HfW2O8 (P-3m1, #164), biaxial ε∥ = +0.8%, (0001) plane by HSE06+D3 -> lattice strain perpendicular to the (0001) planes -1.531 %
Pd2AuZn (Cmmm) by PBEsol -> unit-cell parameter a 4.117 Å, b-axis length 4.130 Å, cell parameter along the c axis 6.916 Å, ρ 13.42 g/cm³, average nearest-neighbour interatomic distance 2.635 Å, average nearest-neighbor distance around Au (CN = 12) 2.845 Å
NbRh3Ga2 (P4/mmm) by WC -> electronic density of states near the Fermi level (within about 0.2 eV) 0.345 states/eV per atom
Cs2TaF4 (Fmmm, #69) by r²SCAN -> computed bandgap energy 0.00 eV
Cu3Ge (I4/mmm) by PBEsol -> ρ(300 K) 7.3 μΩ cm
Ba4H4IBr3 (I4mm, #107) by SCAN -> average electron effective mass 0.52 m0
LaYGa2In2 (P-3m1, #164) by PBEsol -> ρ 7.036 g/cm³, average nearest-neighbour interatomic distance 2.860 Å, unit-cell parameter a 4.636 Å, cell parameter along the c axis 7.569 Å, average Ga-site bond length (3 nearest neighbors) 2.699 Å
RbBaHgAs (F-43m, #216) by PET-OMAD-S (machine-learned potential) -> ΔHf -0.56 eV atom⁻¹
Mg2FeH6 (Fm-3m, #225), P = 5 GPa by LDA -> computed direct band gap 1.778 eV
MgNiO2 (I4_1/amd, #141), biaxial ε∥ = -1%, (001) plane by PBEsol (remark: not the ground state) -> total magnetic moment per atom 0.42 μB per atom
Sc2SnN3 (Immm, #71) by r²SCAN -> ρ 5.650 g/cm³, average nearest-neighbour interatomic distance 2.226 Å, unit-cell parameter a 3.262 Å, b-axis length 4.535 Å, cell parameter along the c axis 9.957 Å, average Sn-site bond length (6 nearest neighbors) 2.381 Å
Sn2Si3C4Ge (R3m, #160), P = 3 GPa by r²SCAN+SOC -> electronic density of states near the Fermi level (within about 0.2 eV) 0.097 states/eV per atom
K2Na2MgZn3P4 (Fmm2, #42) by r²SCAN -> V/N 21.6 Å^3/atom
Au4Ag2ZnCd (I4/mmm, #139), under uniaxial strain of +1% in the [110] direction by HSE03 -> V/N 17.6 Å^3/atom
MgCu2HfTe4 (I-42m, #121) by r²SCAN+D3(BJ) (remark: doubtful) -> relative permittivity εr (electronic contribution, averaged over directions) 8.745, long-wavelength index of refraction (isotropic average) 2.957
AuMgBi (C2/m, #12), in the AgMgBi lattice by r²SCAN -> lowest q = 0 optical phonon frequency ν_opt (minus sign if imaginary) 26.46 cm⁻¹
LaScInN3 (P2/m, #10) by r²SCAN -> ΔHf -1.03 eV atom⁻¹
Y2LuCrO (P4/mmm, #123), P = 15 GPa by HSE06 -> electronic density of states near the Fermi level (within about 0.2 eV) 0.566 states/eV per atom, spin polarisation near the Fermi level -9.96 %, largest local magnetic moment (spin contribution) 4.224 Bohr magnetons
In4PN3 (P-43m, #215) by r²SCAN -> isotropic average of the lattice thermal conductivity tensor at 300 K 34.39 W m-1 K-1, directionally averaged lattice thermal conductivity at 300 K without isotope scattering 34.52 W m-1 K-1
Mn2CoGe (F-43m, #216), (001) plane strained biaxially by -3%, remaining dimensions unchanged by PBEsol -> lowest q = 0 optical phonon frequency ν_opt (minus sign if imaginary) 240.0 cm⁻¹
wurtzite AlN (P63mc), -3.6% biaxial strain in the (10-10) plane by r²SCAN -> strain energy 37.98 meV per atom, direction-averaged in-plane stress σip (positive for tension) -16.38 GPa
rhombohedral Bi2Te3, under uniaxial strain of -3% in the [11-20] direction by GFN1-xTB (tight binding) (remark: without LO-TO splitting) -> highest-frequency Γ mode without LO–TO splitting 179 cm⁻¹ [experimental value: unstrained Bi2Te3 (tetradymite, R-3m): highest zone-centre phonon 134 cm⁻¹ (Raman spectroscopy)]
Hf3TiRh2 (P4mm, #99) by PET-OMAD-S (machine-learned potential) -> Hill shear modulus 56.53 GPa, Young's modulus E in the Hill approximation 150.1 GPa, second-order elastic constant C11 212.6 GPa, second-order elastic constant C12 123.2 GPa, second-order elastic constant C13 114.5 GPa, second-order elastic constant C33 182.5 GPa
SrPbF6 (R-3m, #166) by PET-MAD-S 1.6+D3(BJ) (machine-learned potential) -> ΔHf -2.94 eV atom⁻¹